At the DFT (PBEsol) level, a (11-20) slab of hexagonal tantalum niobium carbide (TaNbC2) [P-6m2, hexagonal] (7.6 Å thick) (remark: doubtful: it includes the strain energy of another functional's geometry) shows a surface energy per unit area of 2.80 J m⁻².

According to PBE+D3(BJ), rhombohedral niobium tungsten sulfide (NbWS4) [R3m, rhombohedral] has an electronic DOS in a window of about ±0.4 eV centered on the Fermi energy of 0.358 states/eV per atom.

At the DFT (PBEsol) level, a (110) slab of orthorhombic iron cobalt nickel boride (Fe2CoNiB2) [Fmm2, orthorhombic] (5.3 Å thick) shows a mean distance to the closest neighbouring atom of 2.033 Å, a slab thickness d between the centres of the outermost atoms of 4.611 Å and a closest atom–atom distance of 1.962 Å.

According to DFT (PBEsol), the (10-11) PbSb2O6-type SrSb2O6 surface (3.5 Å thick) has a surface energy per unit area of 0.90 J m⁻².

According to PET-MAD-S 1.6 (machine-learned potential), a (100) slab of orthorhombic vanadium tungsten molybdenum silicide (VWMoSi6) [Fmm2, orthorhombic] (9.0 Å thick) has a surface energy per unit area of 2.31 J m⁻².

According to PBE+D3(BJ), a two-dimensional structure of monoclinic In4Se3S [Cm, monoclinic] (1-layer slab) has a conduction-band effective mass of 0.20 m₀.

At the DFT (PBEsol) level, full-Heusler MnNi2Al shows a unit-cell parameter a of 5.711 Å. In the lab, MnNi2Al (Fm-3m) shows a = 5.818 Å (powder, X-ray diffraction).

At the DFT (PBE) level, a (11-20) slab of rhombohedral thallium bismuth sulfide (TlBiS2) [R-3m, rhombohedral] (4.1 Å thick) shows a conduction band minimum below the vacuum level of 3.04 eV.

At the r²SCAN+D3(BJ) level, triclinic TiBrCl3 [P1, triclinic] shows a density of 3.020 g cm⁻³, a mean distance to the closest neighbouring atom of 2.286 Å, a unit-cell parameter a of 6.040 Å, a lattice parameter b of 6.918 Å, a length of lattice vector c of 6.919 Å and an average Cl nearest-neighbor distance of 2.275 Å.

At the r2SCAN meta-GGA level, a neutral vacant Pd site (VPd) (next to 9 Pd and 3 Pt) in trigonal Pt-Pd compound PtPd2 [P-3m1, trigonal] (supercell of 24 atoms, under palladium-rich conditions) shows an E_f of 1.03 eV.

At the r²SCAN+SOC level, Sb substituting for Ge in SnGe [P-3m1] (1 in 18) shows an electronic DOS in a window of about ±0.4 eV centered on the Fermi energy of 0.211 states/eV per atom.

According to DFT (PBEsol), cubic Ti4Pt4Si3Ge [P-43m, cubic] has an E_f of -0.96 eV atom⁻¹.